Calculated properties

When AlAs2CsS5 (P1) is calculated with HSE, the calculated minimum direct energy gap is 3.22 eV and the calculated band gap in the presence of spin-orbit coupling is 2.81 eV.

We ran HSE on AgBi2NbO10Te2 (P-1) and found that its calculated minimum direct energy gap is 3.81 eV, its calculated band gap in the presence of spin-orbit coupling is 3.30 eV, its density is 6.96 g/cc and its decomposition energy ΔEd (compound minus competing phases) is 70 meV atom⁻¹.

When LiO8Pa2Ta (P-42m) is calculated with r²SCAN, the calculated minimum direct energy gap is 3.17 eV.

When As9S7 (P1) is calculated with HSE, the calculated minimum direct energy gap is 2.44 eV.

When AlBaLaO5Sr (Ima2) is calculated with HSE, the calculated minimum direct energy gap is 5.57 eV, the density is 5.81 g/cc and the decomposition energy ΔEd (compound minus competing phases) is -8 meV atom⁻¹.

When tungsten dioxide (WO2) (P6_3/mmc) is calculated with HSE06+D3, the calculated minimum direct energy gap is 2.38 eV, the calculated band gap in the presence of spin-orbit coupling is 1.64 eV, the density is 10.84 g/cc and the decomposition energy ΔEd (compound minus competing phases) is 46 meV atom⁻¹. Experimentally, WO2 (P21/c) has a density of 11.05 g/cm³.

We ran HSE on O19Sc2Zr8 (P-4m2) and found that its calculated minimum direct energy gap is 4.21 eV.

When Rb17CuC18O18N18 (C2) is calculated with HSE, the calculated minimum direct energy gap is 4.92 eV and the calculated band gap in the presence of spin-orbit coupling is 4.88 eV.

We ran HSE on Ba4Bi2O (I4mm) and found that its calculated minimum direct energy gap is 1.11 eV.

We ran HSE on ordered In0.5Ga0.5N (P-4) and found that its calculated minimum direct energy gap is 1.22 eV and its calculated band gap in the presence of spin-orbit coupling is 1.21 eV. In experiments on In0.5Ga0.5N (alloy, wurtzite, P63mc), the band gap is 1.75 eV (film, 295 K, optical absorption).

We ran r²SCAN on S3SnTl4 (P4/ncc) and found that its calculated minimum direct energy gap is 0.78 eV and its calculated band gap in the presence of spin-orbit coupling is 0.59 eV.

When Mg5O17Si3WZn3 (P1) is calculated with HSE, the calculated minimum direct energy gap is 4.86 eV and the calculated band gap in the presence of spin-orbit coupling is 4.73 eV.

When Gd2O6W (P2_12_12_1) is calculated with HSE, the calculated minimum direct energy gap is 4.95 eV.

When Mg24IrN15 (R-3) is calculated with HSEsol, the calculated minimum direct energy gap is 2.23 eV, the calculated band gap in the presence of spin-orbit coupling is 1.96 eV, the density is 3.27 g/cc and the decomposition energy ΔEd (compound minus competing phases) is 111 meV atom⁻¹.

When Sn2SeS (R3m) is calculated with HSE, the calculated minimum direct energy gap is 0.72 eV and the calculated band gap in the presence of spin-orbit coupling is 0.61 eV.

We ran HSE on HfZrN2IBr (Pm) and found that its calculated minimum direct energy gap is 2.78 eV.

We ran HSE on CaO2Rb2 (I-42d) and found that its calculated minimum direct energy gap is 3.94 eV.

We ran HSE on Mg2ThS4 (Pnma) and found that its calculated minimum direct energy gap is 1.84 eV and its calculated band gap in the presence of spin-orbit coupling is 1.83 eV.

When IrSbS (Pca21) is calculated with HSE, the calculated minimum direct energy gap is 2.32 eV and the calculated band gap in the presence of spin-orbit coupling is 1.76 eV.

We ran HSE on B3AsP2 (P3m1) and found that its calculated minimum direct energy gap is 3.26 eV and its calculated band gap in the presence of spin-orbit coupling is 1.47 eV.

When Al2CaO6Th (R32) is calculated with HSE, the calculated minimum direct energy gap is 6.68 eV and the calculated band gap in the presence of spin-orbit coupling is 6.54 eV.

When ordered In0.5Al0.5P (P-4m2) is calculated with HSE, the calculated minimum direct energy gap is 2.48 eV, the density is 3.69 g/cc and the decomposition energy ΔEd (compound minus competing phases) is 16 meV atom⁻¹. Measurements on In0.5Al0.5P (alloy, F-43m) find a smallest direct gap of 2.69 eV (film, 5 K).

We ran HSE on ErNaO4Si (Pnma) (remark: 4f levels left out) and found that its calculated minimum direct energy gap is 6.22 eV.

When AsCs9Te3 (Pm-3m) is calculated with HSE, the calculated minimum direct energy gap is 1.25 eV and the calculated band gap in the presence of spin-orbit coupling is 1.21 eV.

We ran HSE on CuNbO6W (R3) and found that its calculated minimum direct energy gap is 2.30 eV, its density is 6.70 g/cc and its decomposition energy ΔEd (compound minus competing phases) is 68 meV atom⁻¹.

We ran HSE on O5TaV (Pnma) and found that its calculated minimum direct energy gap is 3.58 eV.

We ran r2SCAN+rVV10 on Pt2Se3Tl (P-3m1) and found that its calculated minimum direct energy gap is 0.62 eV.

We ran HSE on O6WZn3 (Pa-3) and found that its calculated minimum direct energy gap is 4.16 eV and its calculated band gap in the presence of spin-orbit coupling is 4.06 eV.

We ran r2SCAN+rVV10 on ordered In0.25Al0.75S (P2/m) and found that its calculated minimum direct energy gap is 2.04 eV.

When ordered CdTe0.25Se0.25S0.5 (I-42m) is calculated with r2SCAN+rVV10, the calculated minimum direct energy gap is 1.09 eV.

We ran HSE on BaO9Si4 (C2/m) and found that its calculated minimum direct energy gap is 6.76 eV and its calculated band gap in the presence of spin-orbit coupling is 6.66 eV.

When CaAl2As2 (P63/mmc) is calculated with HSE, the calculated minimum direct energy gap is 1.83 eV and the calculated band gap in the presence of spin-orbit coupling is 0.78 eV.